First-principles data

Calculations on the Pd2Ni3(100) surface (C2/m) (film thickness 11.2 Å) with GGA-PBE yield a ⟨dNN⟩ of 2.526 Å, an extent of the slab's atomic coordinates along the surface normal of 10.14 Å and a shortest interatomic contact of 2.491 Å.
With SevenNet-l3i5 (machine-learned potential), we obtain for Sc2InGa2N5 (C2/m) a volume per atom of 11.2 Å³ per atom.
With r2SCAN+rVV10, we obtain for WAs (P6_3mc) (remark: doubtful: it includes the strain energy of another functional's geometry) a formation enthalpy of 0.51 eV per atom.
Calculations on diamond-cubic germanium with WC yield a volume per atom of 23.5 Å³ per atom. As measured, it has a volume of 22.63 Å³/atom (298 K, diffraction).
With SevenNet-l3i5 (machine-learned potential), we obtain for Na3LiNb4O12 (R3) a transverse wave speed cT in a polycrystalline solid of 2.458 km/s and a θD from the mean sound velocity of 356.9 K.
With GGA-PBEsol, we obtain for Hf2ZrSe3Te3 (Cm) a N(E) within ~0.2 eV of EF of 0.225 states/eV per atom.
With GGA-PBEsol, we obtain for the AuCu3-type ScPd3(111) surface (film thickness 6.8 Å) a ⟨dNN⟩ of 2.749 Å, an extent of the slab's atomic coordinates along the surface normal of 4.501 Å and a shortest interatomic contact of 2.730 Å.
With LDA, we obtain for the GeSi2(100) surface (C2/m) (H-passivated thin film, t = 11.7 Å) an electron affinity χ of 3.81 eV.
Calculations on the B2 cobalt monoaluminide(110) surface (Pm-3m) (film thickness 10.0 Å) with LDA yield a N(E) within ~0.2 eV of EF of 0.590 states/eV per atom.
Calculations on the Al2Cu(110) surface (Pmmm) (film thickness 8.7 Å) with MS2 (remark: doubtful: it includes the strain energy of another functional's geometry) yield a surface energy per unit area of 1.05 J/m2.
With GGA-PBEsol, we obtain for the TiIrSi2(010) surface (P2_1/m) (film thickness 6.0 Å) a ⟨dNN⟩ of 2.410 Å, an extent of the slab's atomic coordinates along the surface normal of 4.338 Å and a shortest interatomic contact of 2.265 Å.
Calculations on a neutral Si vacancy (site 12 of 13) in SnSi13 (Cm) (42-atom cell, Sn-rich) with PET-OMat-S (machine-learned potential) yield an E_form of 3.63 eV.
Calculations on neutral N(C) (site 2 of 2) in Ti4C3N (R-3m) (32 atoms per supercell, pure elements as reference) with r²SCAN (remark: doubtful: it includes the strain energy of another functional's geometry) yield an E_form of -2.04 eV.
With r²SCAN, we obtain for TiRuO4 (Cmmm) a N(E) within ~0.4 eV of EF of 0.374 states/eV per atom, a spin polarization near the Fermi level of -81.42 % and a largest atomic spin magnetic moment of 1.144 μB.
Calculations on Nb(Zr) (site 1 of 3) in ZrSiC2 (P3m1) (with 8.33% niobium) with GGA-PBE yield a unit-cell parameter a of 3.316 Å, a c of 16.82 Å, a mean distance between the dopant and its 4 nearest neighbours of 2.057 Å and a change in average atomic volume of -0.593 %.
With GGA-PBE, we obtain for the In2GaAlP4(11-20) surface (P3m1) (film thickness 4.0 Å) an electron affinity χ of 3.68 eV.
With GGA-PBEsol, we obtain for neutral V(Cl) in Cd2PCl (R3m) (supercell of 28 atoms) an average outward relaxation of the first-neighbor shell around the defect of -0.579 Å and a largest displacement magnitude among host-lattice atoms of 0.842 Å.
With GGA-PBE, we obtain for neutral V(Si) (next to 2 C) in Si3C (P-4m2) (supercell of 32 atoms) a N(E) within ~0.4 eV of EF of 0.210 states/eV per atom.
With GGA-PBE, we obtain for AuHO2 (Pmn2_1) a theoretical electronic band gap of 0.00 eV.
With GGA-PBE, we obtain for neutral V(Hf) (next to 4 S and 2 Se) in a sheet of HfSSe (supercell of 27 atoms) (remark: doubtful) an electron affinity χ of 4.87 eV.
With PBEsol+D3, we obtain for the SrCdGeTe4(100) surface (P-42m) (film thickness 12.6 Å) an IP of 5.41 eV.
With r²SCAN, we obtain for MgCo6Si5Ge (P-6m2) a formation enthalpy of -0.29 eV per atom.
Calculations on YInTeSe (R3m) with MACE-MPA-0 (machine-learned potential) yield a volume per atom of 31.9 Å³ per atom.
With GGA-PBE, we obtain for the (100) surface of TiNbO4 (P-421m) (4.8 Å film) a work function Φ of 4.35 eV.